B3PW91 predicts that CsNa2InCl6 in R3 has a calculated Eg of 5.34 eV.

evGW0@r2SCAN predicts that InGa2P2As in I-4m2 has a calculated Eg of 1.74 eV.

hybrid DFT (HSE06) gives FrKTiCl6 in F-43m a calculated Eg of 3.65 eV.

HSE12s+SOC gives Zr2Cu2Ag2InAl in P-4m2 a calculated Eg of 0.00 eV.

BEEF-vdW gives Sr2PtP in Amm2 a calculated Eg of 0.00 eV.

r2SCAN+D3(BJ) predicts that SnPt3S4Se2Te2 in Cm (remark: doubtful: the gap is so narrow that the bands may be crossed or inverted) has a calculated Eg of 0.14 eV.

sX-LDA gives CsNaSn2Sb2 in P-3m1 a calculated Eg of 0.00 eV.

LDA (VWN) predicts that Ga2SiSe in I-42d (+1% equibiaxial strain in (100)) has a calculated Eg of 0.70 eV.

hybrid DFT (HSE06) predicts that AgIn2 in P4/mmm has a calculated Eg of 0.00 eV. In experiments on AgIn2 (C16, I4/mcm), the band gap is 0 eV (a metal, no gap).

SCAN+rVV10 gives ZrCr2 in Fd-3m (lattice fixed to that of TaCr2) a calculated Eg of 0.00 eV.

hybrid DFT (HSE06) predicts that Ir6Zn3ZrAl2 in Immm (+1.5% biaxial strain in (100), no Poisson relaxation) has a calculated Eg of 0.00 eV.

DFT (PBEsol) gives Fe5Ni in P4/mmm (+3% [001] uniaxial strain, lateral dimensions fixed) (remark: not the ground state) a calculated Eg of 0.00 eV.

DFT (r2SCAN) gives YBiV2O8 in I-4m2 a calculated Eg of 3.03 eV. As measured, Bi0.5Y0.5VO4 (alloy, I41/amd) has a band gap of 2.7 eV (diffuse reflectance onset).

LDA+U gives La2Mn2O3Te2 in I4/mmm (-1.6% equibiaxial strain in (100)) a calculated Eg of 1.39 eV.

hybrid DFT (HSE06) predicts that SrScGa in P4/nmm (lattice fixed to that of SrScSn) has a calculated Eg of 0.00 eV.

r2SCAN+SOC gives Pt5Au in P4/mmm a calculated Eg of 0.00 eV.